PBEsol predicts that the La-Ir-Pd compound La3Ir7Pd2 (space group R-3m, rhombohedral) has a cell volume per atom of 18.1 Å3/atom.
MS1 predicts that InNi4Ga3 (space group R-3m) (+4.5% uniaxial strain along [11-20]) has a D(E) averaged from about 0.2 eV below to about 0.2 eV above EF of 0.424 states/eV per atom.
CHGNet 0.3.0 (machine-learned potential) predicts that the Ta-V-Mn-Co compound Ta3VMn4Co8 (space group Pm-3m, cubic) (+0.5% (111) biaxial strain) has an E(ε) − E(0) of 0.402 meV/atom and a half-trace of the in-plane stress tensor (compression negative) of 0.998 GPa.
PBEsol gives ZrCu2Si (space group P63/mmc) a formation energy per atom of -0.43 eV atom⁻¹.
HSE06 gives AuK3Cs2O2Te (space group P-4m2, tetragonal) a calculated VBM–CBM gap of 2.42 eV.
r2SCAN gives CuAl2NSe2 (space group I-4m2) a cell volume per atom of 17.0 Å3/atom.
r2SCAN gives Li4SiGeS6 (space group P1, triclinic) (remark: doubtful) a hole conductivity effective mass (directional harmonic mean) of 2.037 mₑ.
HSE06 predicts that the rubidium lithium nickel fluoride Rb2LiNiF6 (space group Fm-3m, cubic) (antiferromagnetic order between adjacent (111) planes) has a net spin moment of 0.00 μB per atom.
PBEsol+D3 gives ZnInGaSe3Te (space group P1) (+2.4% uniaxial strain along [100]) a calculated VBM–CBM gap of 1.00 eV.
PBEsol predicts that Ta2Ba3O3S4 (space group P6_3, hexagonal) has a cell volume per atom of 22.5 Å3/atom.
PET-OMat-S (machine-learned potential) gives Zn4Ag4ScYSr2 (space group C2/m, monoclinic) a cell volume per atom of 23.3 Å3/atom.
HSE06 predicts that Ag3NbS3Te (space group R3m) (on the lattice of Ag3VS3Te) has a ⟨dNN⟩ of 2.435 angstrom and a mean Nb-site bond distance (CN = 3) of 2.303 angstrom.
LDA gives the Fe-Rh-Au-Ga compound FeRh4AuGa2 (space group P4/mmm, tetragonal) (+1.5% (001) biaxial strain) a calculated VBM–CBM gap of 0.00 eV.
HSE06+D3 predicts that NOClF4 (space group I4cm, tetragonal) (at a pressure of 0.5 GPa) has a length of lattice vector a of 6.048 angstrom, a c lattice constant of 10.68 angstrom, a ρ of 2.404 g/cm^3, a ⟨dNN⟩ of 1.577 angstrom, a minimum first-shell coordination distance d_min of O of 1.086 angstrom and a longest O–neighbour distance in the first coordination sphere of 1.086 angstrom.
WC gives the hafnium gold boride HfAuB4 (space group P6/mmm, hexagonal) a cell volume per atom of 10.2 Å3/atom.
TPSS gives the titanium gold boride TiAuB (space group P-3m1, trigonal) (remark: doubtful: it includes the strain energy of another functional's geometry) a formation energy per atom of -0.67 eV atom⁻¹.
PBEsol predicts that Cd4Se2STe (space group P1, triclinic) (ordering with P1 symmetry, 60% of pairs unlike) (remark: doubtful: it relaxed to a cell whose proportions differ from the given one's by over 8%) has a formation energy per atom of -0.51 eV atom⁻¹.
r2SCAN predicts that Sn7S2Se2Te3 (space group R-3m, rhombohedral) ((0001) biaxial strain, ε∥ = +2.4%, ε⊥ = 0) has a ⟨dNN⟩ of 3.068 angstrom, a minimum first-shell coordination distance d_min of S of 2.991 angstrom and a longest S–neighbour distance in the first coordination sphere of 3.002 angstrom.
vdW-DF2 predicts that Mn3MgSe2Te2 (space group P3m1, trigonal) (cell parameters taken from MgZn3Se2Te2) has a D(E) averaged from about 0.2 eV below to about 0.2 eV above EF of 0.390 states/eV per atom, a spin polarization P close to the Fermi level of -76.12 % and a largest on-site spin moment of 4.527 Bohr magnetons.
r2SCAN predicts that the Zr-Pd-In compound Zr4Pd5In (space group P4/mmm, tetragonal) (uniaxial strain ∥ [110]: -1%) has a cell volume per atom of 18.5 Å3/atom.
OFR2 predicts that the Ni-Sn compound Ni3Sn (space group I4/mmm, tetragonal) has a cell volume per atom of 12.4 Å3/atom. In experiments on Ni3Sn (Fm-3m), the volume is 13.37 Å³/atom (diffraction).
r2SCAN predicts that the Cu-In compound CuIn5 (space group P4/mmm, tetragonal) has a formation energy per atom of 0.05 eV atom⁻¹.
HSE06 gives the barium uranium nickel oxide Ba2UNiO6 (space group Fm-3m, cubic) a largest on-site spin moment of 1.695 Bohr magnetons.
PBEsol gives the Ta-Pt compound TaPt3 (space group Fm-3m, cubic) a cell volume per atom of 15.7 Å3/atom. When TaPt3 (Pmmn) is measured, the volume is 15.39 Å³/atom (diffraction).